PdNiIn4 (#123)
functional: HSE06 hybrid DFT
remark: without LO-TO splitting
highest phonon wavenumber at q = 0 (without LO–TO splitting): 181 cm⁻¹

C22F14 (#12)
functional: optPBE-vdW
calculated Eg (direct): 2.195 eV
experimental value: C22F14 (P21/c): band gap 2.5 eV (film, 10 nm)

FeCo2Pt5 (#8)
functional: r2SCAN meta-GGA
cell volume per atom: 14 Å³ per atom

Li2FeGeSe4 (#31)
functional: PBEsol+DMFT
maximum PM-phase persistent d-shell moment: 3.770 Bohr magnetons
largest instantaneous d-shell magnetic moment: 3.819 Bohr magnetons

AgZnPS2O2 (#5)
functional: HSE06 hybrid DFT
formation energy from the elements: -1.1 eV per atom

SrCrF4 (#140), no spin
functional: LAK
remark: doubtful: it includes the strain energy of another functional's geometry
energy relative to the FM-initialized state: 4657 meV per Cr atom

Sc3HfN4 (#65)
functional: DFT-LDA
DOS near EF (about ±0.2 eV): 0.145 states/eV per atom

LiBa2AgP2 (P-6m2)
functional: AM05
lowest ω_opt(Γ) (< 0 if imaginary): 66.16 cm⁻¹

MgInGaSiO6 (R3)
functional: HSE06 hybrid DFT
formation energy from the elements: -2.3 eV per atom

Al3PAsSb (#156)
functional: r2SCAN meta-GGA
cell volume per atom: 24 Å³ per atom

Cd5HgS3Te3 (#8)
functional: Stillinger-Weber (force field)
Hill shear modulus: 25.07 GPa
VRH Young's modulus: 64.41 GPa
Voigt-Reuss-Hill Poisson ratio ν_VRH: 0.284
polycrystalline P-wave velocity: 3.754 km/s
transverse wave speed cT in a polycrystalline solid: 2.061 km/s
ΘD (elastic): 222.4 K

GeAs2Te4 (#160), R3m order with 30% unlike pairs
functional: vdW-DF2
remark: doubtful: so small a gap may close between the k-points
calculated band gap: 0.0 eV

LaZnGe (#194)
functional: SevenNet-l3i5 (machine-learned potential)
remark: without LO-TO splitting
highest phonon wavenumber at q = 0 (without LO–TO splitting): 209 cm⁻¹

Ag2CdGeTe4 (#121), -3% uniaxial strain along [100]
functional: r2SCAN meta-GGA
total energy per atom referenced to zero strain: 2.224 meV per atom
uniaxial stress σ (positive in tension): -0.693 GPa

Ag3InSnBi (#146)
functional: OFR2
remark: doubtful: it includes the strain energy of another functional's geometry
formation energy from the elements: 0.1 eV per atom

RbTaP2O8 (#12), +1% uniaxial strain along [001]
functional: AM05
remark: doubtful
average electron effective mass: 1.08 m₀

PtAuSb2 (P-3m1)
functional: DFT-LDA
lowest ω_opt(Γ) (< 0 if imaginary): 56.37 cm⁻¹

BaSrS2O8 (#164)
functional: SevenNet-0 (machine-learned potential)
remark: without LO-TO splitting
highest phonon wavenumber at q = 0 (without LO–TO splitting): 1097 cm⁻¹

CaIn2Sb (#123), on the lattice of CaIn2Bi
functional: DFT (PBEsol)
DOS near EF (about ±0.2 eV): 0.454 states/eV per atom
Hill shear modulus: 12.34 GPa
VRH Young's modulus: 33.09 GPa
elastic stiffness coefficient c11: 52.86 GPa
elastic stiffness coefficient c12: 34.09 GPa
elastic stiffness coefficient c13: 24.19 GPa

CrNiSn (F-43m)
functional: DFT-LDA
remark: not the ground state
magnetization M: 0.7 μB per atom

HoCsSe2 (#166)
functional: PET-OMat-S (machine-learned potential)
lowest ω_opt(Γ) (< 0 if imaginary): 50.11 cm⁻¹

Ir3Fe3Cu2 (#65)
functional: DFT (PBEsol)
lowest ω_opt(Γ) (< 0 if imaginary): 99.68 cm⁻¹

Mn3Pt (Pm-3n)
functional: r2SCAN meta-GGA
formation energy from the elements: -0.2 eV per atom

SbGaO2Se (P4mm)
functional: r2SCAN meta-GGA
onset energy of strong light absorption (abs. coeff. 10/μm): 2.506 eV
reflectivity at 589 nm: 30.57 %
real refractive index (589 nm): 3.471
k (589 nm): 0.084
real refractive index (193 nm): 1.824
k (193 nm): 1.842

ScRh4In3 (#166), +6.75% shear strain between [1-100] and [0001]
functional: r2SCAN meta-GGA
total energy per atom referenced to zero strain: 15.11 meV per atom
shearing stress: 4.372 GPa

NbCo4Mo5 (#123), on the lattice of NbW4Mo5
functional: r2SCAN meta-GGA
DOS near EF (about ±0.2 eV): 0.794 states/eV per atom
near-EF spin polarization: 24.51 %
maximum spin magnetic moment on a single atom: 1.935 Bohr magnetons

Na4BaAs2 (#166)
functional: DFT (PBEsol)
hole effective mass (harmonic mean over directions): 0.609 m₀

MgBe3Se4 (#215), -1.5% biaxial strain in the (001) plane
functional: DFT (PBEsol)
cell volume per atom: 19 Å³ per atom

Fe9Al2Ga (#164)
functional: LDA (VWN)
DOS near EF (about ±0.4 eV): 0.796 states/eV per atom
near-EF spin polarization: -26.17 %
maximum spin magnetic moment on a single atom: 2.315 Bohr magnetons

Pt2Si3 (#194), +2% biaxial strain in the (10-10) plane
functional: SevenNet-l3i5 (machine-learned potential)
total energy per atom referenced to zero strain: 2.796 meV per atom
⟨σ∥⟩ (tension positive): 1.564 GPa

Ba2ZnB2O6 (#166)
functional: DFT (PBEsol)
hole effective mass (harmonic mean over directions): 1.253 m₀

BaFeCoP2 (#119)
functional: HISS
calculated band gap: 0.0 eV